First-principles data

[GW (G0W0@PBE)] InGaN2 (space group P3m1), (0001) in-plane biaxial strain of +2.4%: theoretical smallest direct gap = 0.757 eV [lab value: In0.5Ga0.5N (alloy, wurtzite, P63mc): band gap 1.75 eV (film, 295 K, optical absorption)]
[HSE06] CaCdZnS3 (space group P3m1), +2% biaxial strain in the (0001) plane: theoretical smallest direct gap = 2.385 eV
[PBEsol] CdZnSSe (space group P3m1): theoretical smallest direct gap = 0.752 eV [lab value: Cd0.5Zn0.5S0.5Se0.5 (wurtzite, P63mc): band gap 2.43 eV (film, 300 K, optical transmission)]
[PBEsol] Tl2Ga2SeTe3 (space group Fmm2), +1.5% strain along [100], no Poisson relaxation: theoretical smallest direct gap = 0.237 eV
[PBE0@PBE] CdZnS2 (space group P6_3mc), (10-10) in-plane biaxial strain of -2%: theoretical smallest direct gap = 3.182 eV
[GW (G0W0@PBEsol)] SnGeO4 (space group Cmmm): theoretical smallest direct gap = 2.125 eV
[GLLB-SC] AlB3N4 (space group Pmm2), at 0.5 GPa: theoretical smallest direct gap = 5.570 eV
[PBE] GaB5N5P (space group P3m1), (0001) in-plane biaxial strain of +2.4%, no out-of-plane cell relaxation: theoretical smallest direct gap = 0.808 eV
[LDA] InAlO3 (space group P6_3/mmc), under 3 GPa: theoretical smallest direct gap = 2.704 eV
[HSE06@PBE] MgCdHgTe3 (space group P3m1): theoretical smallest direct gap = 1.092 eV
[PBEsol] rock-salt LiCl (space group Fm-3m), +2% uniaxial strain along [111], other dimensions held: theoretical smallest direct gap = 6.016 eV [lab value: unstrained LiCl (NaCl structure, Fm-3m): band gap 9.4 eV]
[HSE06@PBE] olivine Mg2SiO4, -0.75% [100] uniaxial strain: theoretical smallest direct gap = 6.736 eV [lab value: unstrained Mg2SiO4 (forsterite, Pnma): band gap 8.7 eV (300 K, normal-incidence specular reflectance)]
[B3LYP] Li2BiNbO6 (space group Amm2), +1.5% [010] uniaxial strain: theoretical smallest direct gap = 2.200 eV
[HSE06@PBE] HfZrS3Se (space group P3m1), (0001) in-plane biaxial strain of +3.6%: theoretical smallest direct gap = 2.327 eV
[r²SCAN] Cd4SSeTe2 (space group P3m1), +2% [0001] uniaxial strain: theoretical smallest direct gap = 0.479 eV
[HSE06+D3(BJ)-ATM] NaCa2LaTi4O12 (space group P-42m), (100) in-plane biaxial strain of +1.6%, no out-of-plane cell relaxation: theoretical smallest direct gap = 3.265 eV
[HSE06@PBE] Bi2Te3, 2D form, biaxial in-plane strain ε = +1%: theoretical smallest direct gap = 1.712 eV
[HSE06] TaVO5 (space group Pnma): theoretical smallest direct gap = 3.507 eV
[PBE+D4] HgGa2S4 (space group Ama2), +1.2% biaxial strain in the (001) plane: theoretical smallest direct gap = 0.702 eV [lab value: unstrained HgGa2S4 (I-4): smallest direct gap 2.85 eV (single crystal, 300 K, approximate, onset of direct transitions, Schottky barrier photosensitivity spectrum)]
[HSE06] CdGa2PbO6 (space group R-3), under 3 GPa: theoretical smallest direct gap = 2.614 eV
[GW (G0W0@PBEsol)] ZnSiN2 (space group P3m1), under 3 GPa: theoretical smallest direct gap = 1.878 eV
[HSE06@PBE] CsLiZnF4 (space group P4/mmm), under 2 GPa: theoretical smallest direct gap = 7.627 eV
[GW (G0W0@PBEsol)] tetragonal BaTiO3 (space group P4mm): theoretical smallest direct gap = 3.939 eV [lab value: smallest direct gap 3.05 eV (tetragonal, single crystal, 298 K, from k^2 extrapolation, optical absorption edge)]
[HSE06@PBE] Li2PbNb2O7 (space group I4/mmm): theoretical smallest direct gap = 4.136 eV